DFT results

Crystal & Symmetry & Case & Theory & Remark & Highest Γ-point phonon frequency [cm^-1] & measured \\
\hline
ZnCo & P-6m2, No. 187 & under biaxial strain of +2.25% in the (0001) plane & revPBE & without LO-TO splitting & 271 & - \\
hexagonal GaInO$_{3}$ & P6$_{3}$/mmc, No. 194 & [0001] axis strained uniaxially by +1.5% & DFT (PBEsol) & without LO-TO splitting & 629 & - \\
GeZrO$_{4}$ & P-4m2, No. 115 & - & MACE-MPA-0 (machine-learned potential) & without LO-TO splitting & 670 & GeZrO4 (I41/a): highest zone-centre phonon = 802 cm⁻¹ (powder, Raman spectroscopy) \\
Cu$_{2}$La & P6/mmm, No. 191 & - & DFT (PBEsol) & without LO-TO splitting & 193 & - \\
AgCuCl$_{2}$ & P-4m2, No. 115 & at p = 1 GPa & DFT (PBEsol) & without LO-TO splitting & 250 & - \\
ordered Ba0.5Ca0.5O & P4/mmm, #123 & - & DFT (PBE) & without LO-TO splitting & 351 & - \\
NbWTaAsP$_{2}$ & Cm, No. 8 & - & MACE-MPA-0 (machine-learned potential) & without LO-TO splitting & 309 & - \\
ZnMg & P-6m2, No. 187 & (0001) biaxial strain, ε$_{∥}$ = +1.5%, ε$_{⊥}$ = 0 & PET-MAD-S 1.6 (machine-learned potential) & without LO-TO splitting & 251 & - \\
MgCdPI & P3m1 & +1% biaxial strain in the (0001) plane, other dimensions held & PET-OMAD-S+D3(BJ) (machine-learned potential) & without LO-TO splitting & 398 & - \\
TaO$_{2}$F (tantalum dioxide fluoride) & P4/mmm, No. 123 & [001] axis strained uniaxially by -2.4% & PET-MAD-S 1.6 (machine-learned potential) & without LO-TO splitting & 577 & - \\
SnZn$_{4}$SiO$_{8}$ & I-4, No. 82 & - & MACE-MPA-0 (machine-learned potential) & without LO-TO splitting & 809 & - \\
SnNiAuIn & P3m1, No. 156 & - & PET-OMat-S (machine-learned potential) & without LO-TO splitting & 214 & - \\